Calculated properties

DFT-PBEsol run on HgZn3S2Se2 [Amm2] finished: formation energy = -0.58 eV atom⁻¹
DFT-r2SCAN run on Ca4LaY3Zn4 [Cm] finished: atomic volume = 28.8 Å^3/atom
DFT-HSE06 run on CoS [F-43m] (remark: without LO-TO splitting) finished: highest optical phonon frequency at Γ = 419 cm-1
DFT-HSE06 run on NiSiO3 [R-3], [0001] axis strained uniaxially by -1.5% finished: magnetic moment = 0.40 μB per atom
WC run on ordered Cd0.25Zn0.75O [R-3m] finished: calculated bandgap energy = 0.47 eV [measured: Cd0.25Zn0.75O (alloy, P63mc): band gap = 2.46 eV (film, near-band-edge luminescence)]
DFT-r2SCAN run on NbBiSr2O6 [C2/m] finished: atomic volume = 14.8 Å^3/atom
HISS run on PdCo3Ni2 [P-6m2] finished: calculated bandgap energy = 0.00 eV
DFT (LDA) run on Co2BaSb2 [Fmmm] finished: average DOS within approximately ±0.4 eV of the Fermi level = 0.878 states/eV per atom, degree of spin polarisation around E_F = -4.82 %, max. atomic spin moment m_s = 0.631 μB